Ba2NbSbSe6 [P-3m1] by PET-MAD-S 1.6 (machine-learned potential) → lowest optical phonon at the zone centre (negative if imaginary) -70.43 cm⁻¹
ordered Na0.5Li0.5S [P3m1], (0001) plane strained biaxially by +0.75% by PBE+D3(BJ) → hole mass (harmonic mean over directions) 1.498 m_e
Ni6PdPt [P4/mmm] by DFT (r2SCAN) → net magnetic moment 0.68 μB/atom
ordered Mg0.5Zn0.5Se [R3m] by GW (G0W0 from PBE) → calculated band gap 2.85 eV
Sr2RuNbO6 [P4/mmm], +2% uniaxial strain along [110] by DFT (PBE) → volume 13.1 Å³/atom
O6PbSn2Sr [Fm-3m] by MACE-MPA-0 (machine-learned potential) → shear modulus (Hill average) 78.87 GPa, Young's modulus (Hill average) 197.6 GPa, energy relative to the I-42m structure 33.95 meV/atom
ZrTi2N3 [Immm], -2% uniaxial strain along [010] by DFT (PBE) → density of states within about 0.2 eV of the Fermi level 0.417 states/eV per atom, energy relative to the unstrained cell 6.875 meV/atom, uniaxial stress, positive in tension -10.36 GPa
MoN2Nb [P-3m1] by DFT (PBEsol) → density of states within about 0.2 eV of the Fermi level 0.441 states/eV per atom
Ge4SSeTe2, two-dimensional (2D) nanosheet by DFT-LDA (remark: doubtful) → ionization energy 4.80 eV
FePd [P-6m2] by DFT (PBEsol) → bulk modulus 194 GPa
ordered InSe0.5S0.5 [R3m], P = 4 GPa by PBE+D3(BJ) → lowest optical phonon at the zone centre (negative if imaginary) 44.32 cm⁻¹
HfS2 [P63mc] by PBE+D3(BJ) (remark: without LO-TO splitting) → highest zone-center phonon frequency 333 cm-1; vs measured: HfS2 (P-3m1): highest zone-centre phonon 336 cm⁻¹ (single crystal, Raman scattering)
HfO6Pb2Ti [Amm2] by DFT (PBE) → density 8.793 g/cm³, mean distance to the nearest neighbour 2.046 Å, lattice constant a 4.045 Å, lattice constant b 8.042 Å, lattice constant c 8.555 Å, mean distance from the Hf site to its 5 nearest neighbours 2.053 Å
MoSe2Te2W [P-6m2], +2.25% strain applied along the [1-100] axis by LAK → mean electron effective mass 0.47 m_e
LaIr3 [R-3m] by DFT (r2SCAN) → volume 18.6 Å³/atom
P2Zn3 [Pn-3m], P = 4 GPa by DFT (PBE) → lattice constant a 5.611 Å, density 4.852 g/cm³, mean distance to the nearest neighbour 2.430 Å, shortest distance from P to its first shell of neighbours 2.430 Å, longest distance from P to its first shell of neighbours 2.430 Å, change in volume -4.854 %; vs measured: P2Zn3 (P42/nmc) at ambient pressure: density 4.54 g/cm³ (300 K, X-ray)
Au3Cu3Sn2 [P-6m2] by MACE-MPA-0 (machine-learned potential) → bulk modulus 89 GPa
Mg3SSe3Zn [R3m] by DFT (PBE) → shear modulus (Hill average) 18.89 GPa, Young's modulus (Hill average) 50.34 GPa, elastic constant C11 80.68 GPa, elastic constant C12 38.18 GPa, elastic constant C13 31.62 GPa
PtTe4V [P2/m], +1.5% strain applied along the [001] axis by r2SCAN+rVV10 → net magnetic moment 0.30 μB/atom
Mo2NbS8W [Pmm2], -3% strain applied along the [010] axis by GFN1-xTB (tight binding) → volume 16.7 Å³/atom
InO4RbSi [P63] by DFT (PBE) (remark: doubtful) → hole mass (harmonic mean over directions) 4.393 m_e
B4GeZn [Pmmm] by DFT (r2SCAN) → volume 9.6 Å³/atom
cubic BP, uniaxial ε_[111] = -4.5%, ε_⊥ = 0 by GW (G0W0 from PBE) → calculated smallest direct gap 3.822 eV; vs measured: BP (F-43m): smallest direct gap 4.25 eV (film, photo- and electroreflectance)
CrO2S2Ta [Cmmm] by DFT (PBE) → net magnetic moment 0.47 μB/atom